Simulation summary

At the MACE-MPA-0 (machine-learned potential) level, AlInB2Sb4 (P-4m2) (2 + 2 superlattice) (remark: doubtful: it relaxed to a cell whose proportions differ from the given one's by over 8%) shows a volume of 24.7 Å³/atom. At the DFT-PBE level, Ta2TiZrSi3Ge (Pm, no. 6) ((1,1) superlattice) shows a volume of 16.6 Å³/atom. According to SevenNet-0 (machine-learned potential), AlFeCo2 (P4/mmm) has a volume of 11.9 Å³/atom. At the DFT-PBEsol level, Si6GeCSn4 (P-4m2, no. 115) ((1,1) superlattice) shows a volume of 22.5 Å³/atom. According to DFT-PBEsol, BiMg2Li2As (Pmm2, no. 25) ((3,3) superlattice) has a volume of 19.9 Å³/atom. At the PBE+D3(BJ) level, CdI2-type hafnium diselenide shows a volume of 24.2 Å³/atom. At the SevenNet-l3i5 (machine-learned potential) level, Pb4TeSSe2 (P21/m) (2 + 2 superlattice) shows a volume of 30.6 Å³/atom. At the DFT-PBE level, NiMnCd2S4 (P3m1, no. 156) ((2,2) superlattice) shows a volume of 22.4 Å³/atom. According to revPBE, Hg2PbGeO6 (R32) (2 + 2 superlattice) has a volume of 13.3 Å³/atom. According to DFT (LDA), GeSi3 (P3m1, no. 156) has a volume of 20.0 Å³/atom. According to DFT-PBEsol, Ag (elemental silver) (C2/m, no. 12) has a volume of 16.6 Å³/atom. Experimentally, Ag (Fm-3m) has a volume of 17.05 Å³/atom (293 K, diffraction). At the DFT-PBEsol level, SnSiC2 (P-4m2, no. 115) shows a volume of 12.9 Å³/atom.